Formula  Space group  Method  Remark  Result  experiment
cubic lithium auride  F-43m, No. 216  PBE  -  atomic volume 26.0 Å3/atom  -
trigonal Rb3AuBrF3  P3m1, No. 156  r2SCAN  -  total magnetic moment per atom 0.00 μ_B/atom  -
monoclinic lithium ditellurite  C2/c, No. 15  r2SCAN+rVV10  -  atomic volume 13.0 Å3/atom  Li2Te2O5 (P21/c): volume = 13.79 Å³/atom (diffraction)
monoclinic Fe(OH)Br  C2/m, No. 12  r2SCAN+U+rVV10  -  maximum local magnetic moment 3.43 μB; saturation magnetisation μ_0M_s 0.00 T; energy of the lowest non-ferromagnetic order relative to the ferromagnetic state -4 meV per magnetic atom  -
monoclinic Co3InSe4  C2, No. 5  r2SCAN  -  maximum local magnetic moment 2.26 μB; saturation magnetisation μ_0M_s 0.00 T; energy of the lowest non-ferromagnetic order relative to the ferromagnetic state -72 meV per magnetic atom  -
monoclinic NaAg4Mn2Cl12  P2/m, No. 10  r2SCAN+U+rVV10  the magnetic order is undecided  maximum local magnetic moment 4.45 μB; saturation magnetisation μ_0M_s 0.18 T; unsigned degree of spin polarisation at E_F 94 %; energy of the lowest non-ferromagnetic order relative to the ferromagnetic state -6 meV per magnetic atom  -
hexagonal K2LuTe2Cl  P63/mmc, No. 194  r2SCAN+rVV10  -  atomic volume 32.7 Å3/atom  -
SrFe2O4  I-4  r2SCAN+U  -  maximum local magnetic moment 3.71 μB; saturation magnetisation μ_0M_s 0.00 T; energy of the lowest non-ferromagnetic order relative to the ferromagnetic state -286 meV per magnetic atom  -